With r²SCAN+rVV10 with independent particles and HSE06's gap, where absorption reaches 1 per μm, we obtain for LiScO2 [I41/amd] (gap: HSE06, wavelength: 589, thickness: 500) (remark: 0.63 eV above the gap) an absorption onset (α = 1 μm⁻¹) of 6.37 eV.
With r²SCAN+rVV10, we obtain for BaGeP2S6 [Pc] a static dielectric constant κ of 10.0.
With r2SCAN meta-GGA, we obtain for ThFeAsN [P4/nmm] a site magnetic moment (max.) of 2.89 Bohr magnetons, a saturation magnetic polarisation Js of 0.00 T and a magnetic energy difference ΔE = E_other − EFM (lowest-energy other order) of -326 meV per magnetic atom.
Calculations on beta-TeO2 [Pbca] with r²SCAN+rVV10 yield a static dielectric constant κ of 17.0. Measurements on TeO2 (paratellurite, P41212) find a static permittivity of 23.44 (single crystal, 300 K).
Calculations on CsAc2CuSeS3 [Cmcm] with r2SCAN meta-GGA yield a formation energy of -1.91 eV/atom.
Calculations on YPd2As2 [I4/mmm] with GGA-PBE yield a magnetic moment per atom of 0.00 Bohr magnetons per atom.
With HSE06 hybrid DFT, we obtain for CdAs2 [I4122] a theoretical Eg^dir of 1.50 eV, a ρ of 5.69 g/cm^3 and an E_compound − E_competing phases of 8 meV atom⁻¹. In the lab, it shows a density of 5.88 g/cm³ (tetragonal).
Calculations on V2O5 [P4/n] with HSE06 hybrid DFT yield a theoretical Eg of 2.70 eV. Experimentally, V2O5 (orthorhombic alpha-V2O5, Pmmn) has an optical gap of 2.47 eV (powder, UV-Vis absorption).
With r²SCAN+rVV10, we obtain for K3AsSe3 [P213] a theoretical Eg^dir of 2.41 eV.
Calculations on Lu3AlO6 [R-3] with r2SCAN meta-GGA yield an average lattice thermal conductivity κL at 300 K without isotope scattering (Boltzmann transport equation, r2SCAN) of 11.50 W m⁻¹ K⁻¹ and a four-phonon scattering rate of heat-carrying phonons normalized to their total rate at 300 K (Boltzmann equation, r2SCAN functional) of 2 %.
Calculations on Li6NiCo2O6F3 [C2/m] with r²SCAN+U yield a formation energy of -2.14 eV/atom.
Calculations on BiBeF5 [P1] with r²SCAN+rVV10 yield a volume of 12.9 A^3/atom.
With r2SCAN meta-GGA, we obtain for Li8GeO6 [Cm] a volume of 9.4 A^3/atom. Experimentally, Li8GeO6 (P63cm) has a volume of 9.37 Å³/atom (diffraction).
With r²SCAN+rVV10, we obtain for Sb3AsO6 [P-1] a volume of 17.1 A^3/atom.
With r2SCAN meta-GGA, we obtain for PbHgI4 [C2/m] a CBM effective mass of 0.40 m_e.
Calculations on RaCu6Sn2 [P4/mmm] with r2SCAN meta-GGA yield a ρ of 7.87 g/cm^3, an E_compound − E_competing phases of 141 meV atom⁻¹, a cohesive energy Ec of 3.55 eV/atom and a DOS at the Fermi level of 0.33 per eV per atom.